Calculated properties

Experiment gives HfO2 (phase not stated) an electron affinity of 2.7 eV.
Q: What does DFT (r2SCAN) give for HfO2(100) (space group P42/nmc) (5.4 Å film)?
A: The electron affinity (EA) is 1.8 eV.

Q: What does DFT-PBEsol give for substitutional Au on the Ni site in HfNi2Si2 (space group I4/mmm) (1 in 10)?
A: The unit cell dimension a is 3.735 angstrom, the c lattice constant is 9.716 angstrom, the mean distance between the dopant and its 4 nearest neighbours is 2.400 angstrom and the volume change per atom is 2.522 %.

Task: estimate the AM05 result for Mn3Cu3Sn2 (space group Amm2) (remark: doubtful: it includes the strain energy of another functional's geometry).
Answer: formation energy per atom 0.1 eV atom⁻¹

Task: estimate the BLYP result for Ca4OF6 (space group P42/nmc) (remark: doubtful: it includes the strain energy of another functional's geometry).
Answer: formation energy per atom -3.9 eV atom⁻¹

Task: estimate the DFT-PBEsol result for ScGaIn2O6 (space group R3).
Answer: formation energy per atom -2.2 eV atom⁻¹

When Cu2NiSn (alloy, Fm-3m) is measured, the formation enthalpy is -56.39 kJ/mol (298 K, tin solution drop calorimetry).
Task: estimate the DFT-PBE result for Cu2NiSn (space group Pmn21) (remark: doubtful: it includes the strain energy of another functional's geometry).
Answer: formation energy per atom 0.0 eV atom⁻¹

Q: What does DFT-PBEsol give for HfTiSi2(010) (space group Pmn21) (6.6 Å film)?
A: The surface energy is 2.8 J/m2.

Task: estimate the DFT (r2SCAN) result for a neutral Se monovacancy in a sheet of Ge2SSe (32-atom cell, from the pure elements) (remark: doubtful: it includes the strain energy of another functional's geometry).
Answer: defect formation energy 1.9 eV

Q: What does r2SCAN+D3(BJ) give for Ga2AlAs3(11-20) (space group P3m1) (8.0 Å film)?
A: The IP is 5.4 eV.

Q: What does DFT-PBEsol give for the (010) surface of FeB-type TiSi (space group Pnma) (7.2 Å film)?
A: The electronic density of states near the Fermi level (within about 0.2 eV) is 0.699 states/eV per atom.

Task: estimate the PBE+D3(BJ) result for substitutional As on the Se site (site 1 of 4) in a sheet of Sn2GeS2Se4 (12.5% As) (remark: doubtful).
Answer: calculated largest gap near EF 0.220 eV

Task: estimate the DFT-PBE result for corundum-type In2O3(10-11) (space group R-3c) (6.9 Å film).
Answer: mean nearest-neighbor separation 2.128 angstrom, slab thickness between the outermost nuclei 4.762 angstrom and minimum nearest-neighbour distance 2.080 angstrom

Experiment gives Ni (Fm-3m) a mean surface energy of 2.28 J/m² (crystal-vapor).
Task: estimate the PET-OMat-S (machine-learned potential) result for the (111) surface of Ni (space group Fm-3m) (12.2 Å film).
Answer: surface energy 2.0 J/m2

Task: estimate the DFT-PBE result for In2GaScAl2N6 (space group Cm).
Answer: V/N 13 Å³ per atom

Task: estimate the r2SCAN+rVV10 result for a neutral Ta monovacancy in TaNbSSe3 (space group P3m1) (24-atom cell, from the pure elements) (remark: doubtful: it includes the strain energy of another functional's geometry).
Answer: defect formation energy 4.0 eV

Task: estimate the PW91 result for WMoSeTe3 (space group C2/m).
Answer: mh* (harmonic average over directions) 1.831 m_0

Task: estimate the PBE+D3 result for a 2D sheet of BiSbTe3 (space group C2/m) (2 layers).
Answer: electron effective mass 0.09 m_0

In the lab, SiO2 (P3121) shows a volume of 12.58 Å³/atom (diffraction).
Task: estimate the MACE-MPA-0 (machine-learned potential) result for alpha-quartz SiO2.
Answer: V/N 13 Å³ per atom

Q: What does DFT (LDA) give for SnGe(10-10) (space group P63mc) (7.4 Å film, hydrogen-capped)?
A: The IP is 4.6 eV.

Task: estimate the hybrid DFT (HSE06) result for Cd2STe(11-20) (space group P3m1) (8.7 Å film).
Answer: IP 6.1 eV

Task: estimate the r2SCAN+D4 result for neutral antisite Te on the Se sublattice (site 2 of 2) in CsRbTeSe4 (space group Cm) (28-atom cell, from the pure elements) (remark: doubtful: it includes the strain energy of another functional's geometry).
Answer: defect formation energy 0.2 eV

Task: estimate the DFT-PBEsol result for substitutional C on the N site (next to 3 Mo and 3 W) in WMo3N4 (space group P-3m1) (1 in 16).
Answer: electronic density of states near the Fermi level (within about 0.4 eV) 0.377 states/eV per atom

Experiment gives bulk PbSe (rocksalt, Fm-3m) a smallest direct gap of 0.29 eV (300 K, direct).
Q: What does HSE06@PBE give for a 2D sheet of PbSe (space group Cmcm) (3 layers)?
A: The calculated Eg^dir is 1.438 eV.

Task: estimate the PBE+D3(BJ) result for InGa3TeSe3 (space group P3m1).
Answer: unit cell dimension a 3.910 angstrom and c lattice constant 16.29 angstrom